DFT results

We ran DFT (r2SCAN) on AgCu$_{2}$NiF$_{7}$ (space group P-1, #2) and found that its largest single-site spin moment (m$_{max}$) is 1.750 Bohr magnetons. When CrBr2 (space group P42/mnm) is calculated with DFT (r2SCAN), the largest single-site spin moment (m$_{max}$) is 3.675 Bohr magnetons. When VSe (space group Cmcm) (+3% biaxial strain in the (001) plane) is calculated with hybrid DFT (HSE06), the largest single-site spin moment (m$_{max}$) is 2.376 Bohr magnetons. We ran DFT (r2SCAN) on Eu$_{6}$AgIn (space group P-6m2, #187) and found that its largest single-site spin moment (m$_{max}$) is 7.154 Bohr magnetons. We ran DFT (r2SCAN) on La$_{3}$Mn$_{2}$O$_{7}$ (space group Cmcm, #63) and found that its largest single-site spin moment (m$_{max}$) is 4.140 Bohr magnetons. We ran DFT-PBEsol on SrMnSbF (space group P4/nmm, #129) (+1.5% axial strain in the [001] direction) and found that its largest single-site spin moment (m$_{max}$) is 3.512 Bohr magnetons, its strain-induced change in total energy is 0.481 meV per atom and its uniaxial stress (tension positive) is 0.561 GPa. When MgCo$_{7}$O$_{8}$ (space group P3m1, #156) (+1.5% axial strain in the [0001] direction) is calculated with PBEsol+U (remark: not the ground state), the largest single-site spin moment (m$_{max}$) is 2.745 Bohr magnetons. When VSnO$_{4}$ (space group Pnc2, #30) is calculated with DFT-PBE, the largest single-site spin moment (m$_{max}$) is 0.982 Bohr magnetons. When a two-dimensional structure of Cr$_{3}$Se$_{4}$ is calculated with hybrid DFT (HSE06) (remark: doubtful: the cells may be in different spin or electronic states, so their differences needn't come from the stated change), the largest single-site spin moment (m$_{max}$) is 3.715 Bohr magnetons. When a two-dimensional structure of TiCl$_{3}$ is calculated with PW91, the largest single-site spin moment (m$_{max}$) is 0.801 Bohr magnetons. We ran PW91 on CdMnTe2 (space group Pmmm) and found that its largest single-site spin moment (m$_{max}$) is 4.363 Bohr magnetons. When La$_{3}$Co$_{5}$GeO$_{14}$ (space group P1, #1) is calculated with DFT (r2SCAN), the largest single-site spin moment (m$_{max}$) is 2.920 Bohr magnetons. In the lab, MnBi2Te4 (R-3m) shows an ordered moment of 4.04 μB (for Mn, 10 K, neutron powder diffraction). We ran AM05 on MnBi$_{2}$Te$_{4}$ (space group R-3m, #166) and found that its largest single-site spin moment (m$_{max}$) is 4.284 Bohr magnetons. We ran DFT-PBE on AgMn$_{2}$InTe$_{4}$ (space group I-42m, #121) and found that its largest single-site spin moment (m$_{max}$) is 3.991 Bohr magnetons. We ran DFT-PBE on Ba$_{2}$Cr$_{2}$Ir$_{4}$Ge$_{3}$ (space group Cmcm, #63) and found that its largest single-site spin moment (m$_{max}$) is 2.580 Bohr magnetons. Experimentally, CoBr2 (P-3m1) has an ordered moment of 2.8 μB (for Co, neutron diffraction). When CoBr2 (space group P-3m1) is calculated with DFT (LDA), the largest single-site spin moment (m$_{max}$) is 2.335 Bohr magnetons. When NaCdFe2F9 (space group C2/c) is calculated with PBE+U, the largest single-site spin moment (m$_{max}$) is 4.420 Bohr magnetons. When Ni$_{4}$TiSiO$_{8}$ (space group F-43m, #216) is calculated with DFT-PBEsol, the largest single-site spin moment (m$_{max}$) is 1.514 Bohr magnetons, the Poisson's ratio ν$_{H}$ in the Hill approximation is 0.352, the aggregate compressional wave velocity V$_{P}$ is 7.458 km/s, the polycrystalline shear wave velocity is 3.565 km/s and the Debye temperature derived from elastic moduli is 560.5 K. When a two-dimensional structure of CoNiBr$_{4}$ (isotropic in-plane strain of +2.25%) is calculated with hybrid DFT (HSE06), the largest single-site spin moment (m$_{max}$) is 2.639 Bohr magnetons. We ran DFT-PBE on Zr$_{5}$CoSb$_{3}$ (space group P6$_{3}$/mcm, #193) and found that its largest single-site spin moment (m$_{max}$) is 0.000 Bohr magnetons. We ran PBE+U on GdCoSn$_{4}$ (space group Pmma, #51) and found that its largest single-site spin moment (m$_{max}$) is 6.970 Bohr magnetons. When AgLiMn$_{2}$O$_{4}$ (space group Pmm2, #25) (lattice parameters set to NaLiMn$_{2}$O$_{4}$ values) is calculated with DFT-PBEsol, the largest single-site spin moment (m$_{max}$) is 3.600 Bohr magnetons. When a two-dimensional structure of CrCl$_{3}$ is calculated with MS2, the largest single-site spin moment (m$_{max}$) is 2.694 Bohr magnetons. When Co$_{2}$Si$_{2}$O$_{7}$ (space group C2/c, #15) is calculated with PBE+U, the largest single-site spin moment (m$_{max}$) is 3.090 Bohr magnetons. We ran PBE+U on Co$_{2}$S$_{2}$O$_{9}$ (space group Fdd2, #43) and found that its largest single-site spin moment (m$_{max}$) is 1.210 Bohr magnetons. When Li$_{3}$VF$_{7}$ (space group R3m, #160) is calculated with PBE+U, the largest single-site spin moment (m$_{max}$) is 0.990 Bohr magnetons. We ran LAK on VNbO4 (space group P-421m) and found that its largest single-site spin moment (m$_{max}$) is 1.789 Bohr magnetons. When VNO$_{5}$ (space group P4/n, #85) is calculated with PBE+U, the largest single-site spin moment (m$_{max}$) is 0.000 Bohr magnetons. We ran hybrid DFT (HSE06) on MoReTe$_{4}$ (space group P-6m2, #187) (under 0.5 GPa) and found that its largest single-site spin moment (m$_{max}$) is 0.951 Bohr magnetons. We ran DFT (r2SCAN) on RbK3VO4 (space group P-1) and found that its largest single-site spin moment (m$_{max}$) is 0.910 Bohr magnetons. When Na$_{3}$MnCPO$_{7}$ (space group P2$_{1}$/m, #11) (+1.6% axial strain in the [010] direction) is calculated with DFT (LDA), the largest single-site spin moment (m$_{max}$) is 4.800 Bohr magnetons. We ran DFT (r2SCAN) on NiHfO3 (space group R-3) and found that its largest single-site spin moment (m$_{max}$) is 1.671 Bohr magnetons.